DFT results

We ran HSE06 hybrid DFT on tetragonal BaIn2Te4 (space group P4/nbm) and found that its volume is 38 Å^3/atom.
We ran HSE06 hybrid DFT on vacancy-ordered double perovskite Cs2ZrCl6 and found that its calculated minimum direct band gap is 5.124 eV. In the lab, Cs2ZrCl6 (Fm-3m) shows an optical gap of 4.77 eV (nanostructure, UV-visible absorption onset).
We ran DFT-LDA on Lu replacing Te (site 3 of 3) in alpha-As2Te3 (1 in 18) (remark: doubtful: it includes the strain energy of another functional's geometry) and found that its energy of substitution is -1.3 eV.
When monoclinic Sr4Cu2Al3 (space group C2/m) is calculated with r2SCAN+SOC, the calculated energy band gap is 0.0 eV.
We ran DFT-LDA on a (110)-oriented rock salt PbTe surface (space group Fm-3m) (11.4 Å film) (remark: doubtful: it includes the strain energy of another functional's geometry) and found that its surface energy per unit area is 0.5 J/m2.
We ran HISS on orthorhombic La2PbO5 (space group Pbam) and found that its calculated energy band gap is 3.2 eV.
When tetragonal SbVO4 (space group I41md) is calculated with HSE06 hybrid DFT (remark: doubtful), the calculated maximum gap around the Fermi energy is 1.704 eV.
We ran SevenNet-0 (machine-learned potential) on tetragonal Rb2PdI6 (space group I4/m) (remark: doubtful) and found that its volume is 42 Å^3/atom. Measurements on Rb2PdI6 (Fm-3m) find a volume of 38.87 Å³/atom (diffraction).